First-principles data

Na2MnTcO4 [P2/m], double counting: following, kelvin: 600 / PBEsol+DMFT at 600 K, paramagnetic / calculated energy gap of the paramagnetic state from dynamical mean-field theory 1.6 eV / largest screened local moment along one axis from paramagnetic DMFT 4.8 μB / largest equal-time local moment along one axis in DMFT 4.83 μB
MnV2O5 [Cmcm], double counting: following, kelvin: 600 / PBEsol+DMFT at 600 K, paramagnetic / calculated energy gap of the paramagnetic state from dynamical mean-field theory 0.7 eV / largest screened local moment along one axis from paramagnetic DMFT 4.8 μB / largest equal-time local moment along one axis in DMFT 4.78 μB
LiTiP2S6 [C2], double counting: following, kelvin: 600 / PBEsol+DMFT at 600 K, paramagnetic / calculated energy gap of the paramagnetic state from dynamical mean-field theory 0.3 eV / largest screened local moment along one axis from paramagnetic DMFT 1.0 μB / largest equal-time local moment along one axis in DMFT 1.50 μB
monoclinic Na2CoSiO4, double counting: following, kelvin: 600 / PBEsol+DMFT at 600 K, paramagnetic / calculated energy gap of the paramagnetic state from dynamical mean-field theory 4.6 eV / largest screened local moment along one axis from paramagnetic DMFT 2.9 μB / largest equal-time local moment along one axis in DMFT 2.89 μB
YCrO3 [R3c], double counting: following, kelvin: 600 / PBEsol+DMFT at 600 K, paramagnetic / calculated energy gap of the paramagnetic state from dynamical mean-field theory 2.6 eV / largest screened local moment along one axis from paramagnetic DMFT 2.9 μB / largest equal-time local moment along one axis in DMFT 3.03 μB
SrFeO4 [I41/a], double counting: following, kelvin: 600 / PBEsol+DMFT at 600 K, paramagnetic / calculated energy gap of the paramagnetic state from dynamical mean-field theory 0.6 eV / largest screened local moment along one axis from paramagnetic DMFT 1.6 μB / largest equal-time local moment along one axis in DMFT 2.22 μB
Mn2O3 [C2/c], double counting: following, kelvin: 600 / PBEsol+DMFT at 600 K, paramagnetic / calculated energy gap of the paramagnetic state from dynamical mean-field theory 1.3 eV / largest screened local moment along one axis from paramagnetic DMFT 3.9 μB / largest equal-time local moment along one axis in DMFT 3.97 μB [observed: Mn2O3 (ζ, perovskite, P-1): band gap = 0.45 eV (direct)]
VI3 [P-1], double counting: following, kelvin: 600 / PBEsol+DMFT at 600 K, paramagnetic / calculated energy gap of the paramagnetic state from dynamical mean-field theory 0.0 eV / largest screened local moment along one axis from paramagnetic DMFT 2.2 μB / largest equal-time local moment along one axis in DMFT 2.46 μB [observed: VI3 (phase not stated): band gap = 0.7 eV]
Na2MnFeO4 [P2/m], double counting: following, kelvin: 600 / PBEsol+DMFT at 600 K, paramagnetic / calculated energy gap of the paramagnetic state from dynamical mean-field theory 1.7 eV / largest screened local moment along one axis from paramagnetic DMFT 4.7 μB / largest equal-time local moment along one axis in DMFT 4.76 μB
BaMnO2 [P3121], double counting: following, kelvin: 600 / PBEsol+DMFT at 600 K, paramagnetic / calculated energy gap of the paramagnetic state from dynamical mean-field theory 2.6 eV / largest screened local moment along one axis from paramagnetic DMFT 4.7 μB / largest equal-time local moment along one axis in DMFT 4.77 μB
BeMnCl4 [Cmcm], double counting: following, kelvin: 600 / PBEsol+DMFT at 600 K, paramagnetic / calculated energy gap of the paramagnetic state from dynamical mean-field theory 5.2 eV / largest screened local moment along one axis from paramagnetic DMFT 4.9 μB / largest equal-time local moment along one axis in DMFT 4.89 μB
CuMnO2 [C2/m], double counting: following, kelvin: 600 / PBEsol+DMFT at 600 K, paramagnetic / calculated energy gap of the paramagnetic state from dynamical mean-field theory 1.5 eV / largest screened local moment along one axis from paramagnetic DMFT 3.9 μB / largest equal-time local moment along one axis in DMFT 4.00 μB
CsPdF4 [P4/mbm], double counting: following, kelvin: 600 / PBEsol+DMFT at 600 K, paramagnetic / calculated energy gap of the paramagnetic state from dynamical mean-field theory 0.3 eV / DMFT local moment m_loc on long timescales 0.8 μB / largest equal-time local moment along one axis in DMFT 1.18 μB
CsFeVSe4 [I-4], double counting: following, kelvin: 600 / PBEsol+DMFT at 600 K, paramagnetic / calculated energy gap of the paramagnetic state from dynamical mean-field theory 0.6 eV / largest screened local moment along one axis from paramagnetic DMFT 3.7 μB / largest equal-time local moment along one axis in DMFT 3.81 μB
Be2MnO3 [Cmc21], double counting: following, kelvin: 600 / PBEsol+DMFT at 600 K, paramagnetic / calculated energy gap of the paramagnetic state from dynamical mean-field theory 5.0 eV / largest screened local moment along one axis from paramagnetic DMFT 4.8 μB / largest equal-time local moment along one axis in DMFT 4.86 μB
Pb2CoVO5 [Pnma], double counting: following, kelvin: 600 / PBEsol+DMFT at 600 K, paramagnetic / calculated energy gap of the paramagnetic state from dynamical mean-field theory 0.0 eV / largest screened local moment along one axis from paramagnetic DMFT 2.9 μB / largest equal-time local moment along one axis in DMFT 2.89 μB
CaCrO3 [Pnma], double counting: following, kelvin: 600 / PBEsol+DMFT at 600 K, paramagnetic / calculated energy gap of the paramagnetic state from dynamical mean-field theory 0.0 eV / mass renormalisation factor within DMFT 3.5 / electronic specific heat coefficient γ per formula unit from dynamical mean-field theory 37.1 mJ/(mol K²) / largest screened local moment along one axis from paramagnetic DMFT 1.8 μB / largest equal-time local moment along one axis in DMFT 2.30 μB
Mn2As2O7 [C2/m], double counting: following, kelvin: 600 / PBEsol+DMFT at 600 K, paramagnetic / calculated energy gap of the paramagnetic state from dynamical mean-field theory 3.3 eV / largest screened local moment along one axis from paramagnetic DMFT 4.9 μB / largest equal-time local moment along one axis in DMFT 4.88 μB
monoclinic V2O3, double counting: following, kelvin: 600 / PBEsol+DMFT at 600 K, paramagnetic / calculated energy gap of the paramagnetic state from dynamical mean-field theory 0.0 eV / mass renormalisation factor within DMFT 6.6 / electronic specific heat coefficient γ per formula unit from dynamical mean-field theory 99.0 mJ/(mol K²) / largest screened local moment along one axis from paramagnetic DMFT 1.8 μB / largest equal-time local moment along one axis in DMFT 2.11 μB [observed: V2O3 (C2/c): band gap = 0.6 eV (at an unstated temperature)]
Cr2RhO4 [Fd-3m], double counting: following, kelvin: 600 / PBEsol+DMFT at 600 K, paramagnetic / calculated energy gap of the paramagnetic state from dynamical mean-field theory 2.1 eV / largest screened local moment along one axis from paramagnetic DMFT 2.9 μB / largest equal-time local moment along one axis in DMFT 3.07 μB
alpha-NaFeO2 [R-3m], double counting: following, kelvin: 600 / PBEsol+DMFT at 600 K, paramagnetic / calculated energy gap of the paramagnetic state from dynamical mean-field theory 4.2 eV / largest screened local moment along one axis from paramagnetic DMFT 4.7 μB / largest equal-time local moment along one axis in DMFT 4.75 μB
Ca2MgMn2As2O2 [I4/mmm], double counting: following, kelvin: 600 / PBEsol+DMFT at 600 K, paramagnetic / calculated energy gap of the paramagnetic state from dynamical mean-field theory 0.9 eV / largest screened local moment along one axis from paramagnetic DMFT 4.5 μB / largest equal-time local moment along one axis in DMFT 4.54 μB
AlCrO3 [C2/m], double counting: following, kelvin: 600 / PBEsol+DMFT at 600 K, paramagnetic / calculated energy gap of the paramagnetic state from dynamical mean-field theory 2.5 eV / largest screened local moment along one axis from paramagnetic DMFT 2.9 μB / largest equal-time local moment along one axis in DMFT 3.08 μB
tetragonal BaCoS2 [P4/nmm], kelvin: 600 / PBEsol+DMFT at 600 K, paramagnetic / calculated energy gap of the paramagnetic state from dynamical mean-field theory 1.5 eV / largest screened local moment along one axis from paramagnetic DMFT 2.8 μB / largest equal-time local moment along one axis in DMFT 2.81 μB
CoAlBO4 [I-4], double counting: following, kelvin: 600 / PBEsol+DMFT at 600 K, paramagnetic / calculated energy gap of the paramagnetic state from dynamical mean-field theory 5.1 eV / largest screened local moment along one axis from paramagnetic DMFT 2.9 μB / largest equal-time local moment along one axis in DMFT 2.90 μB
Y2Mn6O9 [C2/m], double counting: following, kelvin: 600 / PBEsol+DMFT at 600 K, paramagnetic / calculated energy gap of the paramagnetic state from dynamical mean-field theory 3.4 eV / largest screened local moment along one axis from paramagnetic DMFT 4.8 μB / largest equal-time local moment along one axis in DMFT 4.86 μB
Fe3O4 [Imma], double counting: following, kelvin: 600 / PBEsol+DMFT at 600 K, paramagnetic / calculated energy gap of the paramagnetic state from dynamical mean-field theory 3.5 eV / largest screened local moment along one axis from paramagnetic DMFT 4.8 μB
La2Mn2O2S3 [I-4m2], double counting: following, kelvin: 600 / PBEsol+DMFT at 600 K, paramagnetic / calculated energy gap of the paramagnetic state from dynamical mean-field theory 2.8 eV / largest screened local moment along one axis from paramagnetic DMFT 4.7 μB / largest equal-time local moment along one axis in DMFT 4.76 μB
Ni2ScRuO6 [R3], double counting: following, kelvin: 600 / PBEsol+DMFT at 600 K, paramagnetic / calculated energy gap of the paramagnetic state from dynamical mean-field theory 1.6 eV / largest screened local moment along one axis from paramagnetic DMFT 2.6 μB / largest equal-time local moment along one axis in DMFT 2.81 μB
CoSiF6 [C2/m], double counting: following, kelvin: 600 / PBEsol+DMFT at 600 K, paramagnetic / calculated energy gap of the paramagnetic state from dynamical mean-field theory 6.1 eV / largest screened local moment along one axis from paramagnetic DMFT 2.9 μB / largest equal-time local moment along one axis in DMFT 2.96 μB
SrCo(TeO3)2 [P21/c], double counting: following, kelvin: 600 / PBEsol+DMFT at 600 K, paramagnetic / calculated energy gap of the paramagnetic state from dynamical mean-field theory 3.3 eV / largest screened local moment along one axis from paramagnetic DMFT 2.9 μB / largest equal-time local moment along one axis in DMFT 2.91 μB
LiCoBO3 [P-1], double counting: following, kelvin: 600 / PBEsol+DMFT at 600 K, paramagnetic / calculated energy gap of the paramagnetic state from dynamical mean-field theory 4.8 eV / largest screened local moment along one axis from paramagnetic DMFT 2.9 μB / largest equal-time local moment along one axis in DMFT 2.90 μB